Simulation summary

NaNbSe2 [P63/mmc, hexagonal], biaxially strained by +2.4% in the (0001) plane; DFT-PBEsol; volume per atom 20.6 Å^3/atom; vs experimental value: unstrained NaNbSe2 (P63/mmc): volume 20.10 Å³/atom (diffraction)
GeBiSb3Te7 [P3m1]; DFT (LDA); volume per atom 29.9 Å^3/atom
Al2H8KRb [Cmmm, orthorhombic]; SevenNet-0 (machine-learned potential) (remark: doubtful); volume per atom 12.8 Å^3/atom
B1 sodium fluoride; rSCAN; volume per atom 12.0 Å^3/atom; vs experimental value: volume 12.49 Å³/atom (341 K, diffraction)
Mg3S2Se3TeZn3 [P31m, trigonal]; DFT-PBE; volume per atom 25.0 Å^3/atom
LaYCF [R3m]; SevenNet-l3i5 (machine-learned potential); volume per atom 18.4 Å^3/atom
AgAl6Cu2 [P2/m, monoclinic]; PET-OMAD-S (machine-learned potential); volume per atom 16.9 Å^3/atom
simple cubic Bi [Pm-3m]; DFT-PBE; volume per atom 35.1 Å^3/atom; vs experimental value: Bi (R-3m): volume 35.07 Å³/atom (78 K, diffraction)
Al2AsN [Pmn21, orthorhombic], uniaxial [100] strain of +1%; DFT (LDA); volume per atom 15.1 Å^3/atom
BaHfO6SrTi [F-43m, cubic], at 5 GPa; DFT-PBEsol; volume per atom 12.8 Å^3/atom
CuPt [P4/mmm, tetragonal], at 3 GPa; DFT-PBEsol; volume per atom 13.1 Å^3/atom
Al2AsSb [R3m], -0.5% biaxial strain in the (0001) plane; PET-OMat-S+D3(BJ) (machine-learned potential); volume per atom 25.7 Å^3/atom
SbSeTh [P4/nmm, tetragonal]; DFT-r2SCAN; volume per atom 26.9 Å^3/atom
AlB2N3 [Cm], -1% uniaxial strain along [001]; DFT-PBE; volume per atom 8.8 Å^3/atom
zinc blende indium monophosphide [F-43m, cubic], uniaxial [110] strain of -2%; Vashishta (force field); volume per atom 25.1 Å^3/atom; vs experimental value: unstrained InP (F-43m): volume 25.27 Å³/atom (diffraction)
zirconium(IV) silicate (ZrSiO4) [R-3m, rhombohedral], at 6 GPa; rigid-ion Morse (force field); volume per atom 22.4 Å^3/atom; vs experimental value: ZrSiO4 (I41/amd) at ambient pressure: volume 10.91 Å³/atom (diffraction)